- ferroelectric orthorhombic hafnium oxide, +1% [100] uniaxial strain: HSE06 computed bandgap energy 6.10 eV; vs expt.: unstrained HfO2 (phase not stated): band gap 5.65 eV (indirect)
- Zr4Pt3HfN2 (Fmmm): rev-vdW-DF2 computed bandgap energy 0.00 eV
- CdSnS3 (R-3), on the lattice of ZnSnS3: HLE17 computed bandgap energy 1.06 eV
- barium selenide (P63/mmc): HSE06 computed bandgap energy 2.55 eV; vs expt.: BaSe (Fm-3m): band gap 3.58 eV